First-principles data

1. BiMnAsO6 (P312): a Pourbaix diagram (r²SCAN+U, with tabulated energies of ions and oxides) max. dissolved or volatilized atom fraction (O and H not counted, pH 0, E = 1.23 to 1.8 V) 67 %, volume ratio of oxygen-containing solid products to the parent phase at its least stable potential between 1.23 and 1.8 V at pH 0 0.4, max. ΔG_pbx (pH 0, 1.23 to 1.8 V) 0.07 eV/atom
2. NbMnO₄ (P-1): a Pourbaix diagram (r²SCAN+U, with tabulated energies of ions and oxides) max. dissolved or volatilized atom fraction (O and H not counted, pH 0, E = 1.23 to 1.8 V) 50 %, volume ratio of oxygen-containing solid products to the parent phase at its least stable potential between 1.23 and 1.8 V at pH 0 0.6, max. ΔG_pbx (pH 0, 1.23 to 1.8 V) 0.24 eV/atom
3. MnSn2O6 (P42/mnm): a Pourbaix diagram (r²SCAN+U, with tabulated energies of ions and oxides) max. dissolved or volatilized atom fraction (O and H not counted, pH 0, E = 1.23 to 1.8 V) 33 %, volume ratio of oxygen-containing solid products to the parent phase at its least stable potential between 1.23 and 1.8 V at pH 0 0.7, max. ΔG_pbx (pH 0, 1.23 to 1.8 V) 0.11 eV/atom
4. WMnO₅ (P-1): a Pourbaix diagram (r²SCAN+rVV10, with tabulated energies of ions and oxides) max. dissolved or volatilized atom fraction (O and H not counted, pH 0, E = 1.23 to 1.8 V) 50 %, volume ratio of oxygen-containing solid products to the parent phase at its least stable potential between 1.23 and 1.8 V at pH 0 0.7, max. ΔG_pbx (pH 0, 1.23 to 1.8 V) 0.15 eV/atom